Computed values

compound  space group  case  theory  remark  result  expt.
ScSbO4  C2/m, monoclinic  -  r²SCAN  -  formation energy -2.48 eV per atom  -
LuWN3  P21/m, monoclinic  -  LDA  -  mean electron effective mass 0.42 electron masses  -
RbHS  Cmcm  at 4.5 GPa  M06-SX  -  computed smallest direct gap 4.581 eV  -
LiTcF6  Fm-3m, cubic  -  MS1  -  formation energy -2.20 eV per atom  -
NaO2Cl  C2/c, monoclinic  +0.5% uniaxial strain along [001]  HSE  -  computed band gap 4.29 eV  -
AlInN2  P-4m2  +2% uniaxial strain along [100]  r²SCAN  without LO-TO splitting  highest zone-center phonon frequency 634 cm⁻¹  -
TaTiSb  P4/nmm, tetragonal  on the lattice of HfTiSb  r²SCAN  -  resistivity times mean free path, ρλ (along c) 30.79 10⁻¹⁶ Ω m²  -
Mg2CuAlSe4  I-42m, tetragonal  +3% biaxial strain in the (100) plane  GGA-PBEsol  -  lowest optical phonon at the zone centre (negative if imaginary) 64.85 cm⁻¹  -
Al8As5Sb3  R3m  -  r2SCAN+D3(BJ)-ATM  -  mean electron effective mass 0.35 electron masses  -
Sc2AsS  R-3m, rhombohedral  -  LAK  -  formation energy -1.74 eV per atom  -
CdZn2Se3  Imm2  -  vdW-DF-C09  -  volume 24.7 Å³ per atom  -
Hf2S3Se  P-3m1  -  HSE06+D3(BJ)  -  computed smallest direct gap 1.421 eV  -
Hf2ZnGa5  Cmmm  -  HISS+SOC  -  density of states within about 0.2 eV of the Fermi level 0.307 states/eV per atom  -
Zn4S2SeTe  Cm, monoclinic  -  GGA-PBEsol  -  bulk modulus 65 GPa  -
GeS2  I-42d  -  HSE  -  computed band gap 3.78 eV  GeS2 (amorphous): optical gap 3.07 eV
ScHOSe  P21/m, monoclinic  -  MACE-MPA-0 (machine-learned potential)  -  lowest optical phonon at the zone centre (negative if imaginary) 92.72 cm⁻¹  -
ZrCuGa  P-6m2, hexagonal  -  GGA-PBEsol  -  density of states within about 0.4 eV of the Fermi level 0.492 states/eV per atom; shear modulus (Hill average) 81.60 GPa; Young's modulus (Hill average) 203.6 GPa; elastic constant C11 248.6 GPa; elastic constant C12 94.58 GPa; elastic constant C13 87.29 GPa  -
Ta  Im-3m, cubic  +2.25% shear strain between [110] and [001]  mBEEF  -  computed band gap 0.00 eV  unstrained Ta (Im-3m): band gap 0 eV (a metal, no gap)
ZrWB4  Immm  -  HSE  -  density of states within about 0.2 eV of the Fermi level 0.214 states/eV per atom  -
AlS  R-3m  -  r2SCAN+rVV10  -  volume 21.8 Å³ per atom  -
Sr2AgIn3  Cm, monoclinic  -  TPSS  doubtful: it includes the strain energy of another functional's geometry  formation energy -0.41 eV per atom  -
W2STeSe2  Cm, monoclinic  -  r2SCAN+rVV10  -  volume 21.2 Å³ per atom  -
Mg6ZnS2Se5  R3m, rhombohedral  -  GGA-PBEsol  -  mean electron effective mass 0.18 electron masses  -
HfSiGe2O8  Cmmm, orthorhombic  on the lattice of HfTiGe2O8  r2SCAN0  -  computed smallest direct gap 4.758 eV  -
BaSrTiTe4  P21/m, monoclinic  -  PET-OMat-S (machine-learned potential)  -  highest zone-centre vibration of the computed cell 308.0 cm⁻¹  -
Si2GeSn  P3m1, trigonal  -2% biaxial strain in the (10-10) plane  r²SCAN  -  volume 23.4 Å³ per atom  -
Sr4ZnCuO6  C2/m, monoclinic  -  SevenNet-l3i5 (machine-learned potential)  -  volume 15.1 Å³ per atom  -
In3GaNAs3  Amm2  -  GGA-PBEsol  -  volume 23.3 Å³ per atom  -
Ta2WRu2  I4mm, tetragonal  -  r2SCAN+SOC  -  computed band gap 0.00 eV  -
KNaBa2Br6  R3, rhombohedral  -1.5% biaxial strain in the (0001) plane  evGW@r2SCAN  -  computed smallest direct gap 7.685 eV  -
CuInSn  P4/nmm, tetragonal  -  PET-OMat-S (machine-learned potential)  -  elastic constant C44 15.01 GPa; Poisson's ratio (Hill average) 0.346; longitudinal speed of sound in a polycrystal 3.334 km/s; transverse speed of sound in a polycrystal 1.617 km/s; elastic Debye temperature 192.5 K  -
BeZn3TeS3  R3m, rhombohedral  -  HSE  -  formation energy -0.84 eV per atom  -